Compound	Space group	expt.	Method	Result
ordered In$_{0.25}$Ga$_{0.25}$Al$_{0.5}$Sb	P-4m2	-	GGA-PBE	G$_{Hill}$ 26.10 GPa; aggregate Young's modulus Y (VRH) 65.63 GPa; second-order elastic constant C$_{11}$ 84.81 GPa; second-order elastic constant C$_{12}$ 17.80 GPa; second-order elastic constant C$_{13}$ 32.73 GPa
Sn4S7Se	R3m	-	MACE-MPA-0+D3(BJ) (machine-learned potential)	G$_{Hill}$ 29.11 GPa; aggregate Young's modulus Y (VRH) 73.55 GPa; second-order elastic constant C$_{11}$ 92.74 GPa; second-order elastic constant C$_{12}$ 30.74 GPa; second-order elastic constant C$_{13}$ 28.29 GPa; second-order elastic constant C$_{33}$ 106.3 GPa
W3MoO12	R-3	-	GGA-PBE	G$_{Hill}$ 114.9 GPa; aggregate Young's modulus Y (VRH) 282.1 GPa; second-order elastic constant C$_{11}$ 319.2 GPa; second-order elastic constant C$_{12}$ 70.38 GPa; second-order elastic constant C$_{13}$ 127.8 GPa
L12 LaSn$_3$	Pm-3m	Young's modulus 64 GPa (nanoindentation), C11 70.5 GPa (295 K, inelastic neutron scattering), C12 42 GPa (295 K, inelastic neutron scattering), C44 33.5 GPa (295 K, inelastic neutron scattering)	DFT-LDA	G$_{Hill}$ 34.72 GPa; aggregate Young's modulus Y (VRH) 89.12 GPa; second-order elastic constant C$_{11}$ 100.8 GPa; second-order elastic constant C$_{12}$ 52.44 GPa; second-order elastic constant C$_{44}$ 44.28 GPa; Poisson's ratio (Voigt–Reuss–Hill average) 0.283
ordered W$_{0.5}$Mo$_{0.5}$N	P6$_3$/mmc	-	MACE-MPA-0 (machine-learned potential)	G$_{Hill}$ 228.7 GPa; aggregate Young's modulus Y (VRH) 589.2 GPa; second-order elastic constant C$_{11}$ 749.7 GPa; second-order elastic constant C$_{12}$ 353.6 GPa; second-order elastic constant C$_{13}$ 252.4 GPa; second-order elastic constant C$_{33}$ 959.8 GPa
AlB$_3$P$_4$	P-43m	-	GGA-PBE	G$_{Hill}$ 102.3 GPa; aggregate Young's modulus Y (VRH) 243.0 GPa; second-order elastic constant C$_{11}$ 240.2 GPa; second-order elastic constant C$_{12}$ 74.62 GPa; second-order elastic constant C$_{44}$ 117.8 GPa
Ta	Im-3m	shear modulus 68.6 GPa (bcc), Young's modulus 186 GPa (wire), C11 260.9 GPa (single crystal, 300 K), C12 154.46 GPa (cubic, single crystal, 298 K), C44 82.55 GPa (cubic, single crystal, 298 K)	MACE-MPA-0 (machine-learned potential)	G$_{Hill}$ 34.27 GPa; aggregate Young's modulus Y (VRH) 97.33 GPa; second-order elastic constant C$_{11}$ 240.6 GPa; second-order elastic constant C$_{12}$ 184.0 GPa; second-order elastic constant C$_{44}$ 38.95 GPa
Ti3Ge	Pm-3n	-	PET-OMat-S (machine-learned potential)	G$_{Hill}$ 46.70 GPa; aggregate Young's modulus Y (VRH) 123.4 GPa; second-order elastic constant C$_{11}$ 192.3 GPa; second-order elastic constant C$_{12}$ 76.86 GPa; second-order elastic constant C$_{44}$ 40.51 GPa; Poisson's ratio (Voigt–Reuss–Hill average) 0.322
NaAg$_2$PS$_4$	I-42m	-	PET-OMat-S (machine-learned potential)	G$_{Hill}$ 15.52 GPa; aggregate Young's modulus Y (VRH) 41.40 GPa; second-order elastic constant C$_{11}$ 65.73 GPa; second-order elastic constant C$_{12}$ 34.07 GPa; second-order elastic constant C$_{13}$ 32.83 GPa; second-order elastic constant C$_{33}$ 48.38 GPa
ordered Si$_{0.5}$Ge$_{0.5}$	P3m1	-	GGA-PBEsol	G$_{Hill}$ 55.50 GPa; aggregate Young's modulus Y (VRH) 135.8 GPa; second-order elastic constant C$_{11}$ 163.4 GPa; second-order elastic constant C$_{12}$ 48.28 GPa; second-order elastic constant C$_{13}$ 33.34 GPa
cubic perovskite BaPbO$_3$	-	-	PET-OMat-S (machine-learned potential)	G$_{Hill}$ 62.13 GPa; aggregate Young's modulus Y (VRH) 154.6 GPa; second-order elastic constant C$_{11}$ 201.4 GPa; second-order elastic constant C$_{12}$ 50.27 GPa; second-order elastic constant C$_{44}$ 54.50 GPa; Poisson's ratio (Voigt–Reuss–Hill average) 0.244
SrSi2	P6/mmm	-	PET-OMAD-S (machine-learned potential)	G$_{Hill}$ 15.93 GPa; aggregate Young's modulus Y (VRH) 43.33 GPa; second-order elastic constant C$_{11}$ 78.43 GPa; second-order elastic constant C$_{12}$ 72.72 GPa; second-order elastic constant C$_{13}$ 19.64 GPa; second-order elastic constant C$_{33}$ 89.23 GPa